Simulation summary

* PtCoNi₂Si₈ [R3m, rhombohedral], external pressure of 6 GPa: LAK N(E) within ~0.4 eV of E_F 0.181 states/eV per atom
* Ga2TeSe [P63mc]: PET-MAD-S 1.6+D3(BJ) (machine-learned potential) incompressibility 29 GPa
* R8 Si [R3̄, rhombohedral]: GGA-PBEsol (remark: doubtful) Debye characteristic temperature from elastic data 608.9 K; vs experiment: Si (cubic, Fd-3m): Debye temperature = 645 K (single crystal)
* anti-ThCr2Si2-type Gd₂BiO₂: LAK net magnetization 2.80 μB/atom
* SiO2 [Ima2], +1.5% biaxial strain in the (001) plane, other dimensions held: PBE+D3 electron effective mass 0.60 m0; vs experiment: SiO2 (amorphous): electron mass = 0.5 m_e (film, tunnelling effective mass, thermally grown thin oxide, Fowler-Nordheim tunnelling)
* La2YAl3O9 [Cmmm], at 3 GPa: MACE-MPA-0 (machine-learned potential) V/N 10.7 Å³/atom
* SrBaZr₂O₆ [Pmm2, orthorhombic]: GGA-PBEsol V/N 14.4 Å³/atom
* half-Heusler NbFeSb: GW (G₀W₀@PBE) calculated bandgap energy 0.18 eV; vs experiment: band gap = 0.41 eV (room-temperature FTIR reflectance)
* InGa₅N₆ [Cm, monoclinic]: GGA-PBE V/N 12.4 Å³/atom
* Ga₅AlN₆ [P3m1, trigonal], (101̄0) biaxial strain, ε = -3.6%: r2SCAN meta-GGA V/N 10.7 Å³/atom
* GaAl2Sb3 [Cmcm]: GGA-PBE mass density 4.662 g/cm^3, mean NN distance 2.737 Å, lattice parameter a 4.605 Å, lattice constant b 25.48 Å, lattice constant c 5.937 Å, mean distance between the Sb site and its first-shell neighbors 2.787 Å
* rock-salt TiN: GGA-PBEsol N(E) within ~0.2 eV of E_F 0.401 states/eV per atom, mean magnitude of the group velocity on the Fermi surface 7.371 10⁵ m/s